Computed values

Q: What does PBEsol give for ZrNiGe2 (No. 31)?
A: The electronic density of states near the Fermi level (within about 0.2 eV) is 0.391 states/eV per atom.

Task: estimate the r2SCAN result for L12 Fe3Pd.
Answer: total magnetic moment per atom 2.29 Bohr magnetons per atom

Q: What does optB88-vdW give for ZrMoS4 (P2/m)?
A: The electronic density of states near the Fermi level (within about 0.2 eV) is 0.664 states/eV per atom.

Q: What does WC give for HfZr2NbO8 (No. 8)?
A: The enthalpy of formation is -3.31 eV per atom.

Task: estimate the PBEsol result for Nb2W5 (No. 12).
Answer: electronic density of states near the Fermi level (within about 0.2 eV) 0.422 states/eV per atom

Task: estimate the PET-MAD-S 1.6 (machine-learned potential) result for zinc blende copper(II) oxide.
Answer: average volume per atom 11.2 Å3/atom
Measurements on CuO (C2/c) find a volume of 9.85 Å³/atom (diffraction).

Q: What does PBE give for Cd2Sb2O7 (C2/m)?
A: The mean bond length between the Sb site and its 4 nearest neighbours is 1.928 Å.

Task: estimate the BLYP result for Ru4HfTaSi4 (P4/mmm) (on the lattice of Ru4HfZrSi4).
Answer: electronic density of states near the Fermi level (within about 0.2 eV) 0.558 states/eV per atom

Q: What does HSE06@PBE give for WMo3S8 (Pmm2)?
A: The theoretical Eg (direct) is 1.958 eV.

Q: What does PBEsol give for CaAl2Ge2 (No. 164) (with the lattice vectors of YAl2Ge2)?
A: The electronic density of states near the Fermi level (within about 0.2 eV) is 0.178 states/eV per atom.

Q: What does Stillinger-Weber (force field) give for CdHgSeTe (No. 160) (uniaxially strained by +0.5% along [0001])?
A: The total energy per atom referenced to zero strain is 0.148 meV atom⁻¹ and the uniaxial stress (+ tensile, − compressive) is 0.308 GPa.

Q: What does r2SCAN give for B2 YZn (Pm-3m)?
A: The electronic density of states near the Fermi level (within about 0.2 eV) is 0.914 states/eV per atom and the average vF is 3.794 10⁵ m/s.